According to r2SCAN+D4+SOC, monoclinic Hg2Zn4TeSSe4 (C2) has an atomic volume of 25 Å^3/atom. According to vdW-DF3-opt2, orthorhombic SrNiRuSi2 (F222) has an atomic volume of 17 Å^3/atom. At the r2SCAN meta-GGA level, hexagonal Mo4SnPN2 (P-6m2) shows an atomic volume of 14 Å^3/atom. At the DFT (PBEsol) level, monoclinic In2Te (C2/m) shows an atomic volume of 29 Å^3/atom. According to TM, HfTiMoAg (P4mm) has an atomic volume of 17 Å^3/atom. At the r2SCAN+SOC level, monoclinic SnPbGe3Si3 (Pm) shows an atomic volume of 25 Å^3/atom. At the rev-vdW-DF2 level, monoclinic Sr2Zn2In2GaSn3 (C2) shows an atomic volume of 27 Å^3/atom. Measurements on TaCo2 (Fd-3m) find a volume of 12.59 Å³/atom (diffraction). At the SevenNet-0 (machine-learned potential) level, C15 TaCo2 (Fd-3m) shows an atomic volume of 13 Å^3/atom. As measured, Cr3Pt (Pm-3n) has a volume of 13.03 Å³/atom (diffraction). According to r2SCAN meta-GGA, A15 Cr3Pt (Pm-3n) has an atomic volume of 12 Å^3/atom. According to rev-vdW-DF2, Nb2CSe2 (R-3m) has an atomic volume of 17 Å^3/atom. Experiment gives unstrained NiGe (Pnma) a volume of 13.40 Å³/atom (diffraction). According to MACE-MPA-0 (machine-learned potential), orthorhombic NiGe (Pnma) (-3% biaxial strain parallel to (001)) has an atomic volume of 13 Å^3/atom. According to DFT (PBEsol), CuAlSiO4 (Imma) has an atomic volume of 9 Å^3/atom. Experiment gives Sr3SiO (Pnma) a volume of 25.54 Å³/atom (diffraction). At the HSE06 hybrid DFT level, cubic antiperovskite Sr3SiO (Pm-3m) shows an atomic volume of 25 Å^3/atom. As measured, KLuS2 (R-3m) has a volume of 24.61 Å³/atom (301 K, diffraction). According to DFT-LDA, rhombohedral KLuS2 (R-3m) has an atomic volume of 23 Å^3/atom. According to HISS+SOC, tetragonal Hg3SeTe2 (I-4m2) (-2.25% uniaxial deformation along [100]) has an atomic volume of 32 Å^3/atom. At the r2SCAN+SOC level, cubic ZrAuCu4 (F-43m) (-0.8% biaxial strain parallel to (111)) shows an atomic volume of 14 Å^3/atom. Measurements on PtS2 (P-3m1) at ambient pressure find a volume of 18.26 Å³/atom (diffraction). At the HSE06+D3(BJ) level, 1T-PtS2 (under 3 GPa) shows an atomic volume of 16 Å^3/atom. According to PET-MAD-S 1.6 (machine-learned potential), tetragonal Mg2SiTe4 (I-42m) has an atomic volume of 35 Å^3/atom. Experimentally, Hf2Ga (I4/mcm) has a volume of 19.74 Å³/atom (diffraction). At the r2SCAN meta-GGA level, tetragonal Hf2Ga (I4/mmm) shows an atomic volume of 20 Å^3/atom. At the r2SCAN meta-GGA level, AgRhSe2 (R-3m) shows an atomic volume of 19 Å^3/atom. According to DFT-LDA, cubic KNa2Sb (Fm-3m) has an atomic volume of 27 Å^3/atom. At the DFT (PBEsol) level, monoclinic MgHg2Se3 (Cm) shows an atomic volume of 28 Å^3/atom. According to r2SCAN meta-GGA, monoclinic TiRh2Al3 (Pm) has an atomic volume of 15 Å^3/atom. At the DFT-LDA level, trigonal RbKZn2P2 (P-3m1) shows an atomic volume of 24 Å^3/atom.